Formula; Symmetry; Case; observed; Functional; Result
Ga7Si8AsO28; P1; -; -; DFT-r2SCAN; volume per atom 11 Å³ per atom
bismuth magnesium zinc oxide (Bi8Mg16ZnO36); P1; spin-restricted; -; DFT-r2SCAN; volume per atom 12 Å³ per atom
Zn2SeS; P-4m2; start: r²SCAN; -; G₀W₀@r2SCAN; "G0W0-corrected r2SCAN minimum direct band gap 3.14 eV; difference between the direct and fundamental band gaps (G0W0 from r2SCAN) 0.00 eV"
BaPb(BO3)2; R-3; -; -; HSE06 with spin-orbit coupling where it matters, at 300 K; HSE06 electron DOS mass 1.03 mₑ
calcium molybdenum oxide (Ca3MoO6); P2_1/c; (112) slab; -; DFT-r2SCAN; surface energy per unit area 1.1 J m⁻²
gallium aluminum nitride (GaAl2N3); Cmc2_1; -; GaAl2N3 (alloy, P63mc): band gap = 4.87 eV (film, optical transmittance and reflectance); DD-r2SCANH with spin-orbit coupling; calculated band gap 5.6 eV
CuTiTe2; P21/m; (10-1) surface; -; DFT-r2SCAN; surface energy per unit area 0.2 J m⁻²
hafnium thallium carbide (Hf5Tl2C3); R-3m; -; -; DFT-r2SCAN; "modulus of rigidity 103 GPa; Young's modulus E 251 GPa"
diamond-cubic Ge; -; Co_Ge center; -; the study of a defect (r2SCAN, against HSE06's band edges); mid-gap defect formation energy in the most favourable chemical-potential limit 1.47 eV
titanium niobium carbide (Ti2NbC2); R-3m; (0001) slab; -; DFT-r2SCAN; surface energy per unit area 1.7 J m⁻²
hafnium tantalum aluminum carbide (Hf2TaAlC2); P6_3/mmc; -; -; DFT-r2SCAN; calculated band gap 0.0 eV
calcium mercury selenide (Ca2HgSe3); Cc; -; -; r2SCAN+rVV10; "ionisation energy of a hydrogen-like donor 64.1 meV; effective Bohr radius of a hydrogenic donor 12.4 Å; static dielectric constant for point-charge screening 9.4"
Ag2CdSnTe4; I-42m; -; -; DFT-r2SCAN; electronic contribution to the dielectric constant from r2SCAN 12.16
B3 BeSe; -; -; -; r2SCAN+rVV10; volume per atom 17 Å³ per atom
zirconium nickel germanide (ZrNiGe2); P4/nmm; -; -; DFT-PBEsol; formation energy -0.7 eV atom⁻¹
TaMoB2; Amm2; -; -; DFT-r2SCAN; magnetic moment per atom 0.0 μB/atom